Calculated properties

ε-SnCu3 in Pmmn; r²SCAN; heat of formation 0.03 eV per atom; vs expt.: formation enthalpy = -32.8 kJ/mol (orthorhombic Cu3Ti type)
hexagonal ordered Rb0.5Cs0.5ScTe2 in P-6m2; GGA-PBEsol (remark: without LO-TO splitting); ω_max(Γ) 242 cm^-1
monoclinic HfSi4C3Ge2 in Cm; r2SCAN+rVV10; V/N 14.6 A^3/atom
B5N2P2Sb in R3m; GGA-PBEsol (remark: doubtful); DOS within ~0.2 eV of E_F 0.135 states/eV per atom
rhombohedral ordered PbS0.8Te0.2 in R-3m, +2% biaxial strain in the (11-20) plane, other dimensions held; GGA-PBEsol; minimum optical phonon frequency ω_min at the Γ point (imaginary modes negative) -25.66 cm^-1
Hf2PdSi2 in Immm, at 3 GPa; PET-OMat-S (machine-learned potential); V/N 16.4 A^3/atom
orthorhombic IrNb in Cmcm; GGA-PBEsol; ρ(300 K) 29.1 μΩ cm
Ga3AlAsSb3 in P3m1; r²SCAN (remark: without LO-TO splitting); ω_max(Γ) 330 cm^-1
cubic AlTiSc2 in Fm-3m; HSE; total magnetic moment per atom 1.02 μ_B/atom
rhombohedral Al2GaBP4 in R3m, -2.4% biaxial strain in the (0001) plane; r²SCAN; V/N 17.6 A^3/atom
monoclinic Ni2RuMo in C2/m; BLYP; DOS within ~0.4 eV of E_F 0.973 states/eV per atom
HfTiGe2O8 in I-4, at 4 GPa; r²SCAN (remark: without LO-TO splitting); ω_max(Γ) 822 cm^-1
Heusler MnRh2Sn in Fm-3m; HSE; heat of formation -0.81 eV per atom
tetragonal SnRuLu in P4/nmm, on the lattice of LaRuSn; PBEsol+SOC; DOS within ~0.2 eV of E_F 0.751 states/eV per atom
Cu2AuIn2 in P3m1; GGA-PBEsol; basal-plane resistivity scaling figure of merit (ρ_0λ) 10.72 10⁻¹⁶ Ω m²; c-axis resistivity–mean free path product 15.29 10⁻¹⁶ Ω m²; ν (Hill average) 0.341; aggregate compressional wave velocity V_P 3.855 km s⁻¹; transverse sound velocity v_t of the polycrystalline aggregate 1.896 km s⁻¹; Debye temperature from elastic constants 244.2 K
tetragonal ordered Cd0.5Hg0.5O in P4/mmm; r2SCAN+SOC; calculated band gap 0.00 eV
AlInN2 in P-4m2, +2% uniaxial strain along [100]; r2SCANh; calculated band gap 2.11 eV; vs expt.: Al0.5In0.5N (alloy, wurtzite, P63mc): optical gap = 2.56 eV (film, sputtered on sapphire, degenerate n-type 10^20-10^21 cm-3, Burstein-Moss shifted)
K2Ca2AsP in P-4m2; GGA-PBEsol; V/N 31.0 A^3/atom
tetragonal TlCs4Cl5 in I4, -1.2% uniaxial strain along [100]; r2SCAN+SOC; calculated smallest valence-to-conduction band gap at the same k-point 4.266 eV
tetragonal ordered Zn2PI0.5Br0.5 in I-4; GGA-PBEsol; bulk modulus B_0 46 GPa
rhombohedral Zn2NH in R-3m; r²SCAN; ρ 5.953 g/cm^3; mean NN distance 2.124 angstrom; unit-cell edge length a 3.108 angstrom; length of lattice vector c 14.58 angstrom; ⟨d⟩ from the Zn site to its 6 NNs 2.172 angstrom
tetragonal NiHfSrAs2 in I-4m2; r²SCAN; V/N 21.7 A^3/atom
hexagonal YP2 in P6/mmm; MACE-MPA-0 (machine-learned potential); V/N 18.6 A^3/atom
monoclinic SnPbBa2Se3S in Pm, +2% uniaxial strain along [001]; HSE; calculated smallest valence-to-conduction band gap at the same k-point 1.802 eV
cubic LiCa in Pm-3m; GGA-PBEsol; DOS within ~0.2 eV of E_F 0.938 states/eV per atom; mean magnitude of the group velocity on the Fermi surface 5.272 10⁵ m/s
tetragonal RhPt2Ni in P4/mmm; optPBE-vdW; DOS within ~0.4 eV of E_F 1.547 states/eV per atom; spin polarization ratio near the Fermi energy -24.11 %; largest local spin magnetic moment μ_spin 0.722 Bohr magnetons
monoclinic Zn2CdBeTe4 in Cm; mBEEF; directionally averaged hole effective mass (harmonic mean) 0.287 m_e
tetragonal TaAgF6 in P42/mcm; mBEEF; V/N 15.4 A^3/atom; vs expt.: volume = 14.98 Å³/atom (diffraction)
rhombohedral Bi2SSe2 in R-3m; rVV10 (remark: without LO-TO splitting); ω_max(Γ) 204 cm^-1
orthorhombic Ag2S in Cmcm; GW (G₀W₀@r2SCAN); calculated smallest valence-to-conduction band gap at the same k-point 1.921 eV; vs expt.: Ag2S (α, P21/c): band gap = 0.9 eV (bulk, approximate value)
orthorhombic ordered HfSn0.5Ge0.5O4 in C222; SCAN+rVV10; V/N 12.8 A^3/atom
hexagonal Ti2SeO in P-62m; HSE; heat of formation -1.44 eV per atom